{"compound": "ordered In0.25Ga0.75N", "space_group": "P3m1", "method": "revPBE+D3(BJ)", "mean atomic volume [Å^3/atom]": 12.4}
{"compound": "PdCoPt3Ni3", "space_group": "Pmm2", "method": "GGA-PBE", "mean atomic volume [Å^3/atom]": 13.4}
{"compound": "La2Au2GeIn", "space_group": "P3m1", "system": "+3% uniaxial strain parallel to [1-100]", "method": "GGA-PBE", "mean atomic volume [Å^3/atom]": 25.6}
{"compound": "silicon carbide (SiC)", "space_group": "P63/mmc", "method": "optB86b-vdW", "mean atomic volume [Å^3/atom]": 16.3, "measured": "SiC (R3m): volume = 10.33 Å³/atom (diffraction)"}
{"compound": "LuTaS4", "space_group": "P-4m2", "method": "GGA-PBEsol", "mean atomic volume [Å^3/atom]": 19.8}
{"compound": "SrCaNi4As4", "space_group": "C2/m", "system": "+2% uniaxial strain parallel to [100]", "method": "GGA-PBEsol", "mean atomic volume [Å^3/atom]": 16.8}
{"compound": "TiSiO4", "space_group": "P2", "system": "-3% biaxial strain in the (100) plane", "method": "GGA-PBEsol", "mean atomic volume [Å^3/atom]": 15.0}
{"compound": "murashkoite (iron monophosphide)", "method": "PET-OMat-S (machine-learned potential)", "mean atomic volume [Å^3/atom]": 11.3, "measured": "volume = 11.80 Å³/atom (diffraction)"}
{"compound": "In7Te10", "space_group": "R32", "method": "GGA-PBE", "mean atomic volume [Å^3/atom]": 39.2, "measured": "volume = 35.52 Å³/atom (diffraction)"}
{"compound": "aluminum oxide (Al2O3)", "space_group": "P61", "method": "PET-OMAD-S+D3(BJ) (machine-learned potential)", "mean atomic volume [Å^3/atom]": 11.9, "measured": "Al2O3 (R-3c): volume = 8.49 Å³/atom (298 K, diffraction)"}
{"compound": "TiPdGe", "space_group": "P-62m", "system": "-1% uniaxial strain parallel to [11-20]", "method": "GGA-PBEsol", "mean atomic volume [Å^3/atom]": 15.2, "measured": "unstrained TiPdGe (P-62m): volume = 15.52 Å³/atom (293 K, diffraction)"}
{"compound": "Sn3S5Se", "space_group": "P3m1", "system": "at 1 GPa", "method": "DFT-LDA", "mean atomic volume [Å^3/atom]": 21.4}
{"compound": "rock-salt strontium sulfide", "space_group": "Fm-3m", "system": "+2.4% isotropic strain within the (110) plane", "method": "PBE+D3", "mean atomic volume [Å^3/atom]": 28.6, "measured": "unstrained SrS (Fm-3m): volume = 27.14 Å³/atom (diffraction)"}
{"compound": "TaWS2Se2", "space_group": "P3m1", "system": "-1.5% isotropic strain within the (0001) plane", "method": "PBE+D3(BJ)", "mean atomic volume [Å^3/atom]": 18.8}
{"compound": "InGaAl2O6", "space_group": "R32", "system": "ordered, space group R32, 0% unlike pairs", "method": "SevenNet-0 (machine-learned potential)", "mean atomic volume [Å^3/atom]": 10.1}
{"compound": "CoNi3Ge2Si2", "space_group": "Pmm2", "system": "-1.2% uniaxial strain parallel to [010]", "method": "r²SCAN", "mean atomic volume [Å^3/atom]": 12.0}
{"compound": "ordered Si0.5Ge0.5", "space_group": "Pmma", "system": "-1% isotropic strain within the (010) plane", "method": "PET-OMAD-S (machine-learned potential)", "mean atomic volume [Å^3/atom]": 20.9}
{"compound": "Pb4Sn3Te7", "space_group": "C2/m", "system": "+1% uniaxial strain along [100]", "method": "GGA-PBE", "mean atomic volume [Å^3/atom]": 34.6}
{"compound": "Zr4S5Se3", "space_group": "Pm", "method": "PBE+D3(BJ)", "mean atomic volume [Å^3/atom]": 22.9}
{"compound": "RuNiSi4", "space_group": "R-3m", "system": "under 7.5 GPa pressure", "method": "MACE-MPA-0 (machine-learned potential)", "mean atomic volume [Å^3/atom]": 13.8}
{"compound": "Pb2ZrSnO6", "space_group": "P4mm", "method": "rVV10", "mean atomic volume [Å^3/atom]": 14.7}
{"compound": "Ag2GeWSe6", "space_group": "R3", "method": "GGA-PBEsol", "mean atomic volume [Å^3/atom]": 22.1}
{"compound": "CaPd2Cd", "space_group": "Fm-3m", "method": "PET-OMat-S (machine-learned potential)", "mean atomic volume [Å^3/atom]": 19.5}
{"compound": "VTaNbC3", "space_group": "P3m1", "method": "GGA-PBEsol", "mean atomic volume [Å^3/atom]": 10.3}
{"compound": "ordered Sn0.5625Si0.4375", "space_group": "Cm", "system": "+1.2% isotropic strain within the (001) plane", "method": "DFT-LDA", "mean atomic volume [Å^3/atom]": 26.9}
{"compound": "LaIrSi3", "space_group": "I4mm", "system": "-0.75% isotropic strain within the (110) plane", "method": "GGA-PBEsol", "mean atomic volume [Å^3/atom]": 17.6, "measured": "unstrained LaIrSi3 (I4mm): volume = 18.04 Å³/atom (diffraction)"}
{"compound": "ordered Ge0.25Si0.75O2", "space_group": "C2", "method": "GGA-PBEsol", "mean atomic volume [Å^3/atom]": 14.8}
{"compound": "Hg3As2", "space_group": "Pn-3m", "method": "PET-OMat-S (machine-learned potential)", "mean atomic volume [Å^3/atom]": 28.4}
{"compound": "ordered Zr0.5Ti0.5O2", "space_group": "I-4m2", "system": "+2% isotropic strain within the (001) plane", "method": "rigid-ion Morse (force field)", "mean atomic volume [Å^3/atom]": 13.2}
{"compound": "PbTi2SnO6", "space_group": "P4/mmm", "method": "r²SCAN", "mean atomic volume [Å^3/atom]": 12.1}
{"compound": "HfTiZr2O8", "space_group": "I-42m", "system": "+1.5% isotropic strain within the (110) plane", "method": "PET-OMat-S (machine-learned potential)", "mean atomic volume [Å^3/atom]": 11.3}
{"compound": "Hf3Ti3N4O6", "space_group": "Cm", "method": "r²SCAN", "mean atomic volume [Å^3/atom]": 12.6}